Computed values

At the DFT-LDA level, CoFe (space group Cmmm) (under uniaxial strain of +0.75% in the [001] direction) shows a theoretical VBM–CBM gap of 0.00 eV. Experimentally, unstrained CoFe (phase not stated) has a band gap of 0 eV (metallic, no gap).
According to HSE06@PBE, GaAl₅As₆ (space group Pmm2) ((001) plane strained biaxially by +3%) has a theoretical Eg (direct) of 1.708 eV.
According to r2SCAN meta-GGA, MnCoNiGe (space group F4̄3m) has a net spin moment of 1.45 Bohr magnetons per atom. When MnCoNiGe (alloy, Fm-3m) is measured, the saturation moment per atom is 1.025 μB (5 K, magnetisation isotherm to 50 kOe).
According to r2SCAN meta-GGA, a sheet of GeSb2STe3 (+3% uniaxial strain in its plane, at right angles to a shortest lattice vector, other dimensions held) has an average nearest-neighbour interatomic distance of 2.843 angstrom, a height difference Δz between the highest and lowest atoms of 10.78 angstrom, a smallest first-neighbour distance of sulfur of 2.637 angstrom and a maximum first-shell S–neighbour separation r_max of 2.899 angstrom.
At the DFT (PBEsol) level, LuTbTe₂ (space group R3̄m) shows a DOS within ~0.2 eV of EF of 2.155 states/eV per atom, a mean carrier speed at the Fermi energy of 1.326 10⁵ m/s, a spin polarization near EF of -78.82 % and a highest spin magnetic moment among all atomic sites of 5.509 Bohr magnetons.
At the DFT (PBE) level, Cr3Si-type V₃As (remark: without LO-TO splitting) shows a maximum zone-center phonon frequency (no LO-TO splitting) of 287 1/cm.
At the MACE-MPA-0 (machine-learned potential) level, IrPtNi₂Si₄ (space group Pm) (+2.4% (100) biaxial strain, out-of-plane dimension fixed) shows a strain energy per atom of 16.67 meV atom⁻¹ and a mean biaxial stress (tension positive) of 7.623 GPa.
According to DFT (PBEsol), Ti₂InC MAX phase (under uniaxial strain of +0.75% in the [112̄0] direction) has a c lattice constant of 14.01 angstrom, a ρ of 6.267 g/cc, an average nearest-neighbour interatomic distance of 2.328 angstrom, a smallest first-neighbour distance of titanium of 2.105 angstrom, a maximum first-shell Ti–neighbour separation r_max of 2.114 angstrom and a ⟨ε⊥⟩ of -0.143 %. Experimentally, unstrained Ti2InC (211 MAX phase, hexagonal, P63/mmc) has a = 3.133, c = 14.1 Å (powder, 300 K, synchrotron XRD). Experimentally, unstrained Ti2InC (P63/mmc) has a density of 6.2 g/cm³ (theoretical density from lattice parameters).